Computed values

r²SCAN gives intermetallic Mn5Fe (Cm, No. 8) (-0.8% (100) biaxial strain) a V/N of 10.2 Å3/atom.
BEEF-vdW predicts that intermetallic AgCo4 (I4/m, No. 87) has a net magnetic moment μ of 1.32 μ_B/atom.
PBEsol gives hafnium molybdenum nitride (Hf4MoN4) (I4/m, No. 87) an incompressibility of 261 GPa.
LDA gives lutetium nickel indium silicide (Lu2Ni4InSi3) (P-4m2, No. 115) (remark: doubtful: it includes the strain energy of another functional's geometry) a formation energy from the elements of -0.71 eV per atom.
PBEsol gives V2Ti3Si4 (P21/c) (+1.5% biaxial strain in the (001) plane) a V/N of 14.4 Å3/atom.
HSE03 predicts that Fe2Mn (C2/m) has a net magnetic moment μ of 0.00 μ_B/atom.
PET-OMat-S (machine-learned potential) gives manganese telluride (MnTe2) (Pnnm, No. 58) a V/N of 21.6 Å3/atom. When MnTe2 (Pa-3) is measured, the volume is 27.89 Å³/atom (diffraction).
PET-OMat-S (machine-learned potential) gives intermetallic Pd9HfPb2 (P-3m1, No. 164) a Hill-averaged shear modulus G_H of 52.26 GPa, a Young's modulus E in the Hill approximation of 138.6 GPa, an elastic stiffness constant C11 of 209.1 GPa, an elastic stiffness constant C12 of 98.57 GPa, an elastic stiffness constant C13 of 91.54 GPa and an elastic stiffness constant C33 of 216.5 GPa.
MS2 gives CaF2-type FeSi2 (+1.5% (111) biaxial strain) a DOS within ~0.2 eV of E_F of 0.869 states/eV per atom and a mean Fermi speed of 4.124 10⁵ m/s.
r²SCAN predicts that intermetallic YbCuIn5 (P4/mmm, No. 123) (remark: doubtful) has a DOS within ~0.2 eV of E_F of 0.354 states/eV per atom.
PBEsol gives nickel nitride (Ni3N2) (R-3c, No. 167) a DOS within ~0.2 eV of E_F of 1.116 states/eV per atom.
HSE06+D3(BJ) predicts that vanadium tin selenide (V2Sn3Se10) (P-3m1, No. 164) has a net magnetic moment μ of 0.13 μ_B/atom.
EAM (force field) predicts that intermetallic PdCu2Al3 (P4/mmm, No. 123) (-1.6% (001) biaxial strain) (remark: doubtful: it relaxed to a cell whose proportions differ from the given one's by over 8%) has a total energy per atom referenced to zero strain of 2.100 meV atom⁻¹ and an average in-plane stress (tensile positive) of -1.297 GPa.
rev-vdW-DF2 gives TeI4 (I41/amd, No. 141) (+2.4% (001) biaxial strain, out-of-plane dimension fixed) an average electron effective mass of 1.24 m_e.
BEEF-vdW gives intermetallic WAl (I41/amd, No. 141) (remark: doubtful: it includes the strain energy of another functional's geometry) a formation energy from the elements of 0.35 eV per atom.
LDA predicts that TiTa4Co5 (P4/mmm) (remark: doubtful: it includes the strain energy of another functional's geometry) has a formation energy from the elements of -0.24 eV per atom.